{"compound": "Ga5BP6", "space_group": "P3m1", "system": "C substituting for P (site 3 of 6), 1 in 18", "method": "PBEsol", "theoretical widest gap near the Fermi level [eV]": 0.464, "theoretical gap between filled and empty levels [eV]": 0.000}
{"compound": "SrPtAs", "space_group": "P63/mmc", "experimental value": "a = 4.245, c = 8.951 Å (single crystal, 298 K, single-crystal X-ray diffraction)", "method": "PBE", "lattice constant a [Å]": 4.290, "lattice constant c [Å]": 9.106, "density [g/cm³]": 8.182, "mean distance to the nearest neighbour [Å]": 2.773, "mean distance from Pt to its 3 nearest neighbours [Å]": 2.477}
{"compound": "TiTaRu2", "space_group": "Fm-3m, No. 225", "system": "(110) surface, thickness t = 8.8 Å", "method": "PET-OMat-S (machine-learned potential)", "surface energy [J/m²]": 2.14}
{"compound": "monoclinic ZrO2", "space_group": "P2_1/c, No. 14", "system": "(001) surface, thickness t = 7.8 Å", "method": "PBE", "ionization potential [eV]": 6.95}
{"compound": "NbMoSe4", "space_group": "P-6m2, No. 187", "system": "Bi_Mo, 1 in every 4 substituted", "method": "r2SCAN+D3(BJ)", "lattice constant a [Å]": 3.489, "lattice constant c [Å]": 12.73, "mean distance from the doped site to its 6 nearest neighbours [Å]": 2.771, "change in volume per atom [%]": 5.336}
{"compound": "CsICl2", "space_group": "R-3m, No. 166", "system": "(11-20) surface, thickness t = 6.0 Å", "method": "LDA", "ionization potential [eV]": 6.17}
{"compound": "MoCoSi", "space_group": "F-43m, No. 216", "system": "Pb_Mo, 1 in every 8 substituted", "method": "PBEsol", "substitution energy [eV]": 0.62}
{"compound": "HfZrO4", "space_group": "P21", "system": "neutral Hf vacancy, 24-atom cell", "method": "PBE", "net spin moment of the cell [μB]": 4, "largest spin moment on one atom [μB]": 0.452}